Calculated properties

| Compound | Space group | System | Functional | Remark | Result | experimental value |
|---|---|---|---|---|---|---|
| triclinic TiSrCl6 | P1, #1 | - | an optimally tuned hybrid (PBE-based) | - | tuned short-range Hartree–Fock exchange fraction 39.4 %; spatial spread of the Wannier orbital on which the hybrid functional is tuned 1.41 Å² | - |
| cubic ZnCu2Zr | Fm-3m, #225 | element: Zn | PBEsol, harmonic | - | lowest zone-centre optic phonon wavenumber calculated with PBEsol (negative when imaginary) 141 cm^-1; highest Γ-point phonon frequency without LO-TO splitting (PBEsol) 225 cm^-1; lowest phonon frequency at cell-doubling q-points (PBEsol, negative if imaginary) 38 cm^-1; PBEsol frequency of the most unstable phonon mode (negative, or 0 if no mode is unstable) 0 cm^-1; maximum phonon frequency (PBEsol) 233 cm^-1; centroid of the PBEsol phonon density of states 150 cm^-1 | - |
| hexagonal Ga2Rh3Y | P6/mmm, #191 | - | r²SCAN+rVV10 | - | calculated density 8.91 g/cm^3; energy above the convex hull of competing phases 22 meV atom⁻¹; atomization energy per atom 5.47 eV per atom; electronic density of states at the Fermi level N(EF) 0.49 per eV per atom | - |
| orthorhombic ZrHf2N3I3 | Pmmn, #59 | - | r²SCAN+rVV10 | - | separation ΔE between the top valence band and the next lower band at the hole band edge 0.23 eV; smallest vertical gap to the next band up among states near the conduction band edge 1.11 eV; smallest separation ΔE_min to the next band for near-edge hole states 0.13 eV; energy separation between the CBM and the opposite-spin conduction band edge 0.00 eV; splitting between the spin-up and spin-down valence band maxima 0.00 eV; electron effective mass averaged in the layer plane 0.31 m_e | - |
| Li3AgCr2O8 | P-1 | - | DFT-HSE06 | - | theoretical lowest direct bandgap 2.62 eV | - |
| monoclinic Y2O3 | - | - | DFT-r2SCAN | - | calculated density 5.45 g/cm^3; energy above the convex hull of competing phases 34 meV atom⁻¹; atomization energy per atom 7.19 eV per atom | density = 5.41 g/cm³ (monoclinic, theoretical (X-ray) density); Y2O3 (Ia-3): cohesive energy = 7.21 eV per atom (with the zero-point motion left in, extrapolated to 0 K, from enthalpies of formation and atomisation) |
| BaC4O4 | I41/a | - | DFT-r2SCAN | - | magnetic moment 0.00 Bohr magnetons per atom | - |
| rhombohedral IrBiTe | R3, #146 | - | rev-vdW-DF2 | - | magnetic moment 0.00 Bohr magnetons per atom | - |
| hexagonal NbSeBr | P6_3mc, #186 | - | optB86b-vdW | - | theoretical smallest direct bandgap minus fundamental bandgap of an isolated layer 0.22 eV; single-layer E_vac − E_VBM (E_vac − EF for a metal) 4.78 eV; vacuum-level shift from one side of a freestanding layer to the other 1.57 eV; theoretical band gap increase from bulk to freestanding monolayer 0.39 eV; net sheet magnetisation of a free-standing layer 0 μB per nm² | - |
| cubic ordered CoGa0.5Al0.5 | Fm-3m, #225 | - | DFT-r2SCAN | - | magnetic moment 0.00 Bohr magnetons per atom | - |
| BiClF2 | P-3m1 | - | DFT-r2SCAN | - | magnetic moment 0.00 Bohr magnetons per atom | - |
| cubic BAsO3 | P2_13, #198 | - | r²SCAN, of the electrons alone, at long wavelengths | - | index of refraction 1.453; optical anisotropy Δn 0.000 | - |
| ZrTiTc | I4mm | - | DFT-r2SCAN | - | E_f -0.32 eV per atom | - |
| orthorhombic TiBeO3 | Pmc2_1, #26 | - | DFT-r2SCAN | - | maximum thickness-mode coupling k_t² for longitudinal bulk acoustic waves 2.6 %; largest d33 over all crystal orientations 4.1 pC/N; piezoelectric coefficient e33 along the direction of its maximum 0.55 C/m²; largest transverse piezoelectric stress coefficient e31,f of a film clamped in plane 0.27 C/m²; g33,max 58.1 mV m/N; maximum piezoelectric energy-harvesting FOM (e31,f)²/(ε_0ε_r) 1.1 GPa | - |
| orthorhombic Al2PdBa | Cmcm, #63 | - | DFT-r2SCAN | - | solar absorptivity of a planar surface 44 %; −ε1/ε2 at 633 nm 0.28; spectral reflectance at 633 nm 48 %; daylight transmittance at a film thickness of 10 nm 45 %; polarization-dependent reflectance difference (633 nm) 16 points | - |
| orthorhombic ScNaK2O3 | Cmme, #67 | - | r²SCAN+rVV10 | - | magnetic moment 0.00 Bohr magnetons per atom | - |
| rhombohedral Ir2Rh3Sc | R-3m, #166 | - | DFT-r2SCAN | - | solar absorptivity of a planar surface 27 %; −ε1/ε2 at 633 nm 0.70; spectral reflectance at 633 nm 74 %; daylight transmittance at a film thickness of 10 nm 16 %; polarization-dependent reflectance difference (633 nm) 4 points; average interband ε2 from 800 to 2500 nm 76.5 | - |
| orthorhombic InNaK2P2 | Ibam, #72 | - | DFT-r2SCAN | without LO-TO splitting | highest phonon wavenumber at q = 0 (without LO–TO splitting) 269 cm^-1 | - |
| Rb3PO2S2 | Pnma | - | r²SCAN+rVV10 | - | E_f -1.80 eV per atom | - |
| monoclinic AuKBr3 | C2/m, #12 | - | DFT-HSE06 | - | theoretical bandgap energy 1.01 eV | - |
| triclinic V2HgO6 | P-1, #2 | - | r²SCAN+rVV10 | - | static dielectric constant 11.6 | - |
| trigonal Na6C2N4ClF | P-3m1, #164 | - | DFT-HSE06 | - | high-frequency relative permittivity 2.45; frequency of the lowest Γ-point optical mode -92 cm^-1; ω_max(Γ) with LO–TO splitting 2127 cm^-1 | - |
| NaNdTiO4 | P4/nmm | - | DFT-r2SCAN | - | high-frequency relative permittivity 4.18; lowest optical phonon frequency 65 cm^-1; ω_max(Γ) with LO–TO splitting 913 cm^-1; frequency of Na vibrating in phase with its periodic images 158 cm^-1 | - |
| orthorhombic SnZnK2 | Cmcm, #63 | carriers: electrons | a model fitted to full electron-phonon transport (PBEsol, on bands fitted to HSE06's) | - | peak directionally averaged thermoelectric power factor for electrons, predicted by a model fit to full matrix elements 11 μW/(cm K²) | - |
| rhombohedral ZrMgO3 | R3c, #161 | - | DFT-r2SCAN | - | hydrostatic piezoelectric coefficient dh 3.7 pC/N; lowest eigenvalue of the piezoelectric strain tensor d_3jk (field along polar axis 3) 1.1 pC/N; largest shear piezoelectric strain constant 9.2 pC/N; highest piezoelectric coupling k² for thickness-shear vibration 3.3 % | - |
| rhombohedral Pa3NaO8 | R-3m, #166 | - | optB86b-vdW | - | calculated density 8.48 g/cm^3 | - |
| monoclinic GaMg2CaN3 | Cm, #8 | - | DFT-HSE06 | - | theoretical lowest direct bandgap 2.41 eV | - |
| monoclinic Sn3Cu2Tl2Se8 | C2/m, #12 | temperature: 300 | Boltzmann equation in PET-MAD, on a structure that the potential relaxed and DFT didn't | - | average lattice thermal conductivity at 300 K from the Boltzmann transport equation with a machine-learned potential 0.76 W m-1 K-1; maximum directional lattice thermal conductivity κ_lat at T = 300 K (BTE with MLIP force constants) 1.12 W m-1 K-1; MLIP-BTE phonon thermal conductivity at 300 K, minimised over all directions 0.26 W m-1 K-1; ratio of maximum to minimum directional lattice thermal conductivity at 300 K from the Boltzmann transport equation with a machine learning interatomic potential 4.34; isotopically pure mean κL at 300 K (MLIP, BTE) 0.77 W m-1 K-1; MLIP-predicted mean relative line width of the phonon modes at 300 K from the Peierls-Boltzmann equation 3.3 % | - |
| monoclinic LiSi2BO6 | P2_1, #4 | - | r²SCAN, at 0 K, by one route | - | spontaneous polarization Ps 6.1 μC cm⁻² | - |
| delafossite GaCuO2 | R-3m, #166 | - | DFT-HSE06 | - | theoretical lowest direct bandgap 3.80 eV; calculated density 6.25 g/cm^3; energy above the convex hull of competing phases -20 meV atom⁻¹ | density = 6.034 g/cm³ (X-ray); GaCuO2 (Pna21): optical gap = 1.47 eV (at an unstated temperature, by diffuse reflectance, on a powder) |
| monoclinic Na2H2O | Pm, #6 | - | DFT-PBEsol | - | piezoelectric coefficient e33 along the direction of its maximum 0.33 C/m²; largest d33 over all crystal orientations 12.1 pC/N; g33,max 106.8 mV m/N; largest shear piezoelectric strain constant 21.1 pC/N; hydrostatic piezoelectric coefficient dh 5.7 pC/N; maximum thickness-mode coupling k_t² for longitudinal bulk acoustic waves 2.7 % | - |
| hexagonal PtBa | P6_3/mmc, #194 | - | DFT-PBEsol | - | E_f -0.74 eV per atom | - |